Computed values

| compound | symmetry | experimental value | theory | volume [Å³/atom] |
|---|---|---|---|---|
| Ag24CuSn7 | Imm2, No. 44 | - | r2SCAN | 18 |
| fcc elemental tin | - | Sn (I41/amd): volume 27.06 Å³/atom (298 K, diffraction) | r2SCAN | 27 |
| KBi2CuS4 | Cmc21 | volume 24.71 Å³/atom (diffraction) | r²SCAN+rVV10 | 24 |
| CN2Ti3 | Immm, No. 71 | - | r2SCAN | 10 |
| SbSc5Te4 | R-3m, No. 166 | - | r2SCAN | 26 |
| MnP-type molybdenum monoarsenide | - | - | r2SCAN | 16 |
| kesterite Ag2Se4SiZn | - | - | r²SCANh | 24 |
| CuIn3Sb2Te2 | P-4m2, No. 115 | - | HSE06+D3 | 31 |
| NaCl-type calcium monoselenide | - | - | r2SCAN | 26 |
| ordered ZnSe0.25S0.75 | I-42m, No. 121 | - | r²SCAN+rVV10 | 20 |
| CuPdSe2 | Pmna, No. 53 | - | r²SCAN+rVV10 | 21 |
| HfTi2N3 | P-3m1 | - | r2SCAN | 10 |
| AlC2Cr4Ga | P-6m2, No. 187 | - | r2SCAN | 11 |
| ordered As2Te1.5Se1.5 | Cm, No. 8 | - | optB86b-vdW | 26 |
| Ga2InN3 | Cmc21, No. 36 | - | r²SCANh | 13 |
| CO40Si7Zn16 | Cm, No. 8 | - | r2SCAN | 13 |